First-principles data

InAl₂P₂Sb (space group P3m1, No. 156) by DFT-LDA → volume 23.9 Å³ per atom
LiNi₂Si (space group Fm-3m, No. 225) by GGA-PBEsol → volume 10.3 Å³ per atom
ordered AlP₀.₅As₀.₅ (space group P-4m2, No. 115) by GGA-PBE → volume 22.2 Å³ per atom
ordered Ta₀.₅Nb₀.₅C (space group P4/mmm, No. 123) by r²SCAN → volume 11.2 Å³ per atom
ZnO (space group F-43m), at 9 GPa by rigid-ion Morse (force field) → volume 11.1 Å³ per atom [experimental value: ZnO (P63mc) at ambient pressure: volume = 11.80 Å³/atom (diffraction)]
HfTi2N3 (space group I4/mmm) by optB88-vdW → volume 10.4 Å³ per atom
CsCl-type RhIn (space group Pm-3m) by GGA-PBE → volume 17.2 Å³ per atom [experimental value: volume = 16.32 Å³/atom (diffraction)]
hexagonal close-packed Ru, at 3 GPa by GFN1-xTB (tight binding) → volume 13.9 Å³ per atom [experimental value: Ru (P63/mmc) at ambient pressure: volume = 13.55 Å³/atom (diffraction)]
ordered Sn₀.₂₅Si₀.₇₅ (space group P-4m2, No. 115), -1.6% axial strain in the [100] direction by GFN1-xTB (tight binding) → volume 23.9 Å³ per atom
MoSi₃C₄ (space group P3m1, No. 156) by GGA-PBE → volume 11.3 Å³ per atom
Rb (space group Im-3m), +0.8% biaxial strain in the (001) plane by DFT-LDA (remark: doubtful: the k-mesh, or the interpolation on it, may be too coarse) → volume 77.4 Å³ per atom [experimental value: unstrained Rb (Im-3m): volume = 88.23 Å³/atom (77 K, diffraction)]
ordered Ga₀.₅Al₀.₅P₀.₅Sb₀.₅ (space group Pmm2, No. 25), -3.6% axial strain in the [010] direction by PBE+D3(BJ) → volume 23.8 Å³ per atom
defect chalcopyrite HgAl₂Se₄ by PET-OMAD-S (machine-learned potential) → volume 25.3 Å³ per atom [experimental value: volume = 24.99 Å³/atom (diffraction)]
Ta₃Ru₂W (space group P4/mmm, No. 123) by r²SCAN → volume 16.1 Å³ per atom
zinc-blende GaSb (space group F-43m, No. 216), +2% axial strain in the [001] direction by PW91 → volume 30.1 Å³ per atom
BaPb3F8 (space group Pm-3m) by PET-OMAD-S (machine-learned potential) → volume 17.7 Å³ per atom
fcc Ba by GGA-PBEsol → volume 58.4 Å³ per atom [experimental value: Ba (Im-3m): volume = 63.44 Å³/atom (300 K, diffraction)]
B2 MgAg (space group Pm-3m), at 15 GPa by PBE+D4 → volume 15.4 Å³ per atom [experimental value: MgAg (Pm-3m) at ambient pressure: volume = 18.00 Å³/atom (diffraction)]
B2 MgAu, -1.6% axial strain in the [001] direction by GGA-PBEsol → volume 17.3 Å³ per atom [experimental value: unstrained MgAu (Pm-3m): volume = 17.48 Å³/atom (diffraction)]
CaMg3S4 (space group Pm-3m) by PET-OMAD-S (machine-learned potential) → volume 18.8 Å³ per atom
ordered Mg₀.₇₅Zn₀.₂₅O (space group P4/mmm, No. 123), under biaxial strain of -1.6% in the (001) plane by PW91 → volume 9.7 Å³ per atom
TlBiS₂ (space group R-3m, No. 166) by GGA-PBEsol → volume 26.1 Å³ per atom [experimental value: volume = 26.59 Å³/atom (295 K, diffraction)]
Pt (space group Fm-3m), +4.5% uniaxial strain along [110] by DFT-LDA → volume 14.8 Å³ per atom [experimental value: unstrained Pt (Fm-3m): volume = 15.09 Å³/atom (diffraction)]
hcp Re (space group P6₃/mmc, No. 194), under biaxial strain of +1.5% in the (10-10) plane by vdW-DF-C09 → volume 14.9 Å³ per atom [experimental value: unstrained Re (P63/mmc): volume = 14.71 Å³/atom (diffraction)]